Calculated properties

compound & symmetry & case & lab value & theory & remark & result \\
\hline
BeAl2Te3Se & P1 & +3% uniaxial strain along [100], other dimensions held & - & DFT (PBEsol) & without LO-TO splitting & highest zone-center phonon 454 cm⁻¹ \\
stannite-type copper manganese tin sulfide & - & (110)-plane biaxial strain: +1.5% & unstrained Cu2MnSnS4 (I-42m): saturation moment per atom = 0.5875 μB (in a saturating field, 1.4 K, vibrating-sample magnetometry) & DFT (PBEsol) & - & magnetic moment 0.6 μB per atom \\
K$_2$AuAs & Cmcm, No. 63 & - & - & HSE06 hybrid DFT & - & formation energy -0.6 eV per atom \\
Cd2HgIn3Sb3S3 & Cm & - & - & HSE06 hybrid DFT & - & formation energy -0.4 eV per atom \\
Pb$_3$SnTe$_4$ & C2/m, No. 12 & - & - & DFT-LDA & - & calculated band gap 0.3 eV \\
KSrP & F-43m & - & - & SevenNet-l3i5 (machine-learned potential) & - & volume 35 Å³ per atom \\
Ca$_3$Tl$_3$SeS$_2$Cl$_3$ & Cm, No. 8 & -2% [100] uniaxial strain & - & r²SCAN+rVV10 & - & energy relative to the unstrained cell 1.549 meV/atom; uniaxial stress, positive in tension -0.877 GPa \\
TaBSe & R$\bar{3}$m, No. 166 & - & - & r2SCAN meta-GGA & - & density of states within about 0.2 eV of the Fermi level 0.170 states/eV per atom \\
AuCuAl$_2$Se$_4$ & I$\bar{4}$, No. 82 & applied [100]–[001] shear of +1.12% & - & r²SCAN0 & - & calculated band gap 2.7 eV \\
Ag$_2$Ru$_5$ & I4/mmm, No. 139 & - & - & PET-MAD-S 1.6 (machine-learned potential) & - & lowest optical phonon at the zone centre (negative if imaginary) 63.13 cm⁻¹ \\
rhombohedral CaHgI2 & R-3m, rhombohedral & - & - & DFT-LDA & - & volume 36 Å³ per atom \\
ZrCuAl & P63/mmc & - & - & DFT-LDA & without LO-TO splitting & highest zone-center phonon 365 cm⁻¹ \\
Mg3NBi & Pm-3m & at 15 GPa & - & PET-OMat-S+D3(BJ) (machine-learned potential) & - & mean lattice thermal conductivity at 300 K 12.91 W/(m K); mean lattice thermal conductivity at 300 K with a single isotope of each element 13.52 W/(m K) \\
AgPS & Pnma, No. 62 & (001)-plane biaxial strain: -2.4% & - & PET-OMAD-S (machine-learned potential) & - & volume 20 Å³ per atom \\
ZrNbSe$_2$Te$_2$ & P2/m, No. 10 & - & - & r²SCAN+D3(BJ) & without LO-TO splitting & highest zone-center phonon 263 cm⁻¹ \\
Si$_3$Ge$_7$ & R3m, No. 160 & (0001)-plane biaxial strain: +2% & - & DFT (PBEsol) & without LO-TO splitting & highest zone-center phonon 442 cm⁻¹ \\
VN2F4 & P-1 & - & - & HSE06+D3(BJ) & - & calculated band gap 4.1 eV \\
Mg$_8$Cu$_2$AlZn & P422, No. 89 & - & - & HSE06 hybrid DFT & - & calculated band gap 0.0 eV \\
WNi2 & Immm & +1% biaxial strain in the (001) plane & - & r²SCAN+rVV10 & - & density of states within about 0.2 eV of the Fermi level 0.565 states/eV per atom; mean Fermi velocity 4.431 10⁵ m/s; energy relative to the unstrained cell 3.953 meV/atom; mean in-plane stress, positive in tension 5.204 GPa \\
LaAsO$_3$ & R3m, No. 160 & - & - & r2SCAN meta-GGA & - & electron effective mass 1.03 electron masses \\
MgLi$_2$SnSSe$_3$ & Cm, No. 8 & - & - & BEEF-vdW & - & electron effective mass 0.28 electron masses \\
K$_4$Na$_2$AsBi & P$\bar{6}$m2, No. 187 & - & - & HSE06 hybrid DFT & without LO-TO splitting & highest zone-center phonon 165 cm⁻¹ \\
Hf$_2$ZrS$_4$Se$_2$ & Cm, No. 8 & - & - & HSE06+D3(BJ) & - & formation energy -1.8 eV per atom \\
cesium hexafluoroiodate(V) & R$\bar{3}$m, No. 166 & - & - & r2SCAN meta-GGA & - & lowest optical phonon at the zone centre (negative if imaginary) -85.38 cm⁻¹; mean electronic relative permittivity 2.266; long-wavelength refractive index (mean over directions) 1.505; birefringence (extraordinary less ordinary index) 0.024 \\
SrMg$_2$Lu & P4/mmm, No. 123 & - & - & r2SCAN meta-GGA & - & density of states within about 0.2 eV of the Fermi level 0.925 states/eV per atom; Drude plasma energy (mean over directions) 4.023 eV; Drude plasma energy (in the basal plane) 4.427 eV; Drude plasma energy (along c) 3.059 eV; resistivity times mean free path, ρλ (mean over directions) 14.31 10⁻¹⁶ Ω m²; resistivity times mean free path, ρλ (in the basal plane) 12.02 10⁻¹⁶ Ω m² \\
Ti$_3$Si & Pm$\bar{3}$n, No. 223 & - & - & DFT (PBEsol) & - & volume 15 Å³ per atom \\
LaLiBi$_2$ & P4/nmm, No. 129 & - & - & r²SCAN+SOC & - & volume 29 Å³ per atom \\
RbLiSe & P4/nmm & - & - & GW (G₀W₀@PBE) & - & calculated band gap 4.0 eV \\
ZrCu$_2$Ni$_2$Ga & Imm2, No. 44 & (001)-plane biaxial strain: +0.5% & - & r2SCAN meta-GGA & without LO-TO splitting & highest zone-center phonon 364 cm⁻¹ \\
copper iron selenide & P$\bar{4}$m2, No. 115 & - & CuFeSe2 (eskebornite, Pm-3m): density = 5.44 g/cm³ (calculated from X-ray cell) & rVV10 & not the ground state & density 5.587 g/cm³; mean distance to the nearest neighbour 2.451 Å; lattice constant a 3.854 Å; lattice constant c 5.551 Å; mean distance from the Cu site to its 8 nearest neighbours 2.588 Å \\
CdHg3S3Te & Pmn21 & - & - & DFT (PBEsol) & - & volume 27 Å³ per atom \\
YSc$_2$In$_3$Se$_6$ & C2/m, No. 12 & - & - & r²SCAN+SOC & - & energy of mixing from ScInSe2 and YInSe2 in the R-3m structure 5.194 meV/atom \\